DFT results

C₁₄H₁₄N₄Se₆ (space group P1̄) / rVV10 / electronic density of states near the Fermi level (within about 0.4 eV): 0.144 states/eV per atom
Al₅N₂P₂Sb (space group R3m) / r2SCAN / formation energy from the elements: -0.53 eV atom⁻¹
MoPt₃ (space group Pmmn) / r²SCAN+SOC / formation energy from the elements: -0.28 eV atom⁻¹
Ru2Ir9Co (space group P4/mmm), -2.4% biaxial strain in the (001) plane / PBEsol / calculated bandgap energy: 0.00 eV
AuAg₈ (space group I4/mmm), biaxially strained by +1% in the (001) plane / OFR2 / electronic density of states near the Fermi level (within about 0.2 eV): 0.266 states/eV per atom
BaEr₂CoO₅ (space group Immm) / rigid-ion Morse (force field) / volume: 13.8 Å3/atom [experiment: volume 13.67 Å³/atom (diffraction)]
ramsdellite TiO2 (space group Pnma), -2.4% uniaxial strain along [001] / r²SCAN+D3(BJ) / strain energy: 1.705 meV/atom / stress along the uniaxial loading direction (positive for tension): -2.050 GPa
MnPtCoSn (space group F4̄3m) / r2SCAN (remark: doubtful: the cell is unstable against strain in DFT) / isotropic aggregate V_P: 4.583 km/s / polycrystalline shear wave velocity: 2.270 km/s / Debye temperature from elastic constants: 305.1 K
ScGeIO6 (space group P312) / LDA (remark: doubtful: the cell's symmetry or starting geometry may have kept it from a lower structure) / median of the optical transition energies: 6.208 eV
ordered AlAs₀.₈Sb₀.₂ (space group Imm2) / LDA / directional harmonic mean hole mass ⟨1/m_h*⟩⁻¹: 0.332 m_e
MgGa (space group C2/m), -0.8% [001] uniaxial strain / r2SCAN / lattice parameter a: 10.43 angstrom / unit-cell parameter b: 3.167 angstrom / c-axis lattice parameter: 4.784 angstrom / volumetric mass density: 4.146 g/cm3 / ⟨d_NN⟩: 2.838 angstrom / shortest Mg–neighbor distance in the first coordination shell: 2.867 angstrom
Ag₃AsO₄ (space group R3c) / r2SCAN / volume: 14.5 Å3/atom [experiment: Ag3AsO4 (P-43n): volume 14.31 Å³/atom (diffraction)]
C8H14O4 (space group P1), +0.5% biaxial strain in the (010) plane / rVV10 (remark: doubtful) / directional harmonic mean hole mass ⟨1/m_h*⟩⁻¹: 4.809 m_e
Ga₃SbAs₄ (space group P3m1) / r2SCAN / volumetric mass density: 5.145 g/cm3 / ⟨d_NN⟩: 2.490 angstrom / lattice parameter a: 4.003 angstrom / c-axis lattice parameter: 14.67 angstrom / mean distance between the antimony site and the 4 closest atoms: 2.859 angstrom
CaPt4In2Sn (space group R-3m) / HSEsol+SOC / calculated bandgap energy: 0.00 eV
K₂AcBiSe₄ (space group P2/m) / r²SCAN-L (remark: doubtful: it includes the strain energy of another functional's geometry) / formation energy from the elements: -1.45 eV atom⁻¹